{"formula": "Mo2CSi", "sg": "P-6m2", "xc": "PET-OMAD-S (machine-learned potential)", "volume [Å³/atom]": 12.2}
{"formula": "zinc-blende BP", "case": "uniaxial [111] strain of -3%", "xc": "PBEsol", "volume [Å³/atom]": 11.3, "experimental value": "unstrained BP (F-43m): volume = 11.77 Å³/atom (diffraction)"}